According to rev-vdW-DF2, NbWS2Te2 (P-6m2) (under +1.5% shear between [11-20] and [0001]) has a density of states within about 0.2 eV of the Fermi level of 0.742 states/eV per atom, an energy relative to the unstrained cell of 0.280 meV/atom and a shear stress of 0.263 GPa.
According to DFT-PBEsol, Al4AsSb3 (Cm) (at 0.5 GPa) (remark: doubtful) has an electron effective mass of 0.12 m_e.
According to DFT (LDA), AlInMnNi (P4/mmm) has a density of states within about 0.2 eV of the Fermi level of 0.497 states/eV per atom, a spin polarisation near the Fermi level of -16.36 % and a largest spin moment on one atom of 2.263 μB.
At the DFT (LDA) level, Li6O2ClBr (P4/mmm) (under uniaxial strain of +2.4% in the [001] direction) shows a volume of 11.6 Å³/atom.
At the PBE+D3(BJ) level, TiMoSe2S2 (P-6m2) (-3% biaxial (0001) strain at constant perpendicular cell length) shows a mean distance to the nearest neighbour of 2.455 Å, a shortest distance from Se to its first shell of neighbours of 2.507 Å and a longest distance from Se to its first shell of neighbours of 2.507 Å.
At the WC level, MnAuP (P-62m) shows a magnetic moment of 1.31 μB/atom.
According to PET-MAD-S 1.6 (machine-learned potential), B2NP (R3m) has a formation energy of -0.33 eV/atom.
According to DFT-PBEsol, NaMnO2 (P-1) (ε_biax = -2.4% in the (001) plane) has a lattice constant a of 2.762 Å, a lattice constant b of 3.106 Å, a lattice constant c of 5.590 Å, a density of 4.403 g/cm³, a mean distance to the nearest neighbour of 2.001 Å and a shortest distance from Na to its first shell of neighbours of 2.327 Å. Measurements on unstrained NaMnO2 (β, Pmmn) find a density of 4.2 g/cm³.
According to PBE+D3(BJ), 1T-PtSe2 (ε_biax = -2% in the (0001) plane) has a strain normal to the (0001) plane of 2.980 %.
According to DFT-PBEsol, a 2D sheet of NbReS4 (strained +4.8% along both in-plane axes) has an electron effective mass of 1.49 m_e.
According to DFT-r2SCAN, a sheet of SnSiSSe3 (on the lattice of SnGeSSe3) (remark: doubtful) has an electron affinity of 5.66 eV.
At the SevenNet-0 (machine-learned potential) level, Sr2HfNbO6 (P4/mmm) (remark: without LO-TO splitting) shows a highest zone-center phonon of 714 cm-1.
According to GFN1-xTB (tight binding), rock-salt GaAs (Fm-3m) has a bulk modulus of 68 GPa. Experimentally, GaAs (cubic, F-43m) has a bulk modulus of 75 GPa.
According to DFT-PBEsol, LiInFe4O8 (F-43m) (remark: not the ground state) has a volume of 10.8 Å³/atom.
According to BLYP, PtPdNi2Si4 (Pm) has a volume of 14.8 Å³/atom.
According to DFT-PBE, Al3Ge (P63/mmc) (constrained to the Ga3Ge lattice) has a mean distance to the nearest neighbour of 2.980 Å and a mean distance from the Al site to its 12 nearest neighbours of 2.998 Å.
At the revPBE level, CoCu2Ni (Cmmm) shows a magnetic moment of 0.53 μB/atom.
At the PBE+D3(BJ) level, 2H-WSe2 (under uniaxial strain of -1.2% in the [0001] direction) shows an energy relative to the unstrained cell of 0.706 meV/atom and a uniaxial stress, positive in tension of -0.894 GPa.
According to DFT (LDA), Pb4S3Te (Cc) (P1 order with 42% unlike pairs) (remark: doubtful: it includes the strain energy of another functional's geometry) has a formation energy of -0.49 eV/atom.
According to PET-OMAD-S (machine-learned potential), Ti3Mo4 (C2/m) has a volume of 15.4 Å³/atom.
According to DFT-PBEsol, Mn6GaSn (P-6m2) (moments aligned ferromagnetically) has a formation energy of 0.09 eV/atom.
According to revPBE, ordered Al0.75Ga0.25N (Pm-3m) has a lowest optical phonon at the zone centre (negative if imaginary) of 216.4 cm⁻¹.
According to DFT-PBEsol, KAgBr2 (P-3m1) (ε_biax = -0.75% in the (0001) plane) has a volume of 27.9 Å³/atom.
According to MACE-MPA-0 (machine-learned potential), Co2PdPtCu4 (P4mm) (ε_biax = +0.75% in the (001) plane) has a volume of 12.8 Å³/atom.
At the DFT-r2SCAN level, AuAg2Bi2 (Cmce) (+2.4% biaxial strain in the (100) plane) shows a longest distance from Ag to its first shell of neighbours of 3.080 Å and a strain normal to the (100) plane of -3.206 %.
At the PET-OMAD-S (machine-learned potential) level, In3GaAs2Sb2 (P-4m2) shows a shear modulus (Hill average) of 23.56 GPa, a Young's modulus (Hill average) of 60.75 GPa, an elastic constant C11 of 85.12 GPa, an elastic constant C12 of 21.17 GPa, an elastic constant C13 of 37.89 GPa and an elastic constant C33 of 68.41 GPa.
According to DFT-PBE, CuAu-I-type PtMn has a calculated band gap of 0.00 eV. Experiment gives it a band gap of 0 eV (metallic, no gap).
According to DFT-PBEsol, SnGeSi2O8 (Cmmm) (at 15 gigapascals) has a volume of 8.8 Å³/atom.
According to MACE-MPA-0 (machine-learned potential), NaNdZr2O6 (Fm-3m) has a volume of 14.3 Å³/atom.
At the HSE06@PBE level, Ge5Si9 (Cm) shows a calculated band gap of 1.08 eV.
According to DFT (LDA), HfMoN2 (P-6m2) (under +2.25% shear between [11-20] and [0001]) has a density of states within about 0.2 eV of the Fermi level of 0.291 states/eV per atom, a mean Fermi velocity of 2.554 10⁵ m/s, an energy relative to the unstrained cell of 3.464 meV/atom and a shear stress of 4.604 GPa.
At the DFT-PBE level, CoVAsO6 (Cc) shows a magnetic moment of 0.33 μB/atom.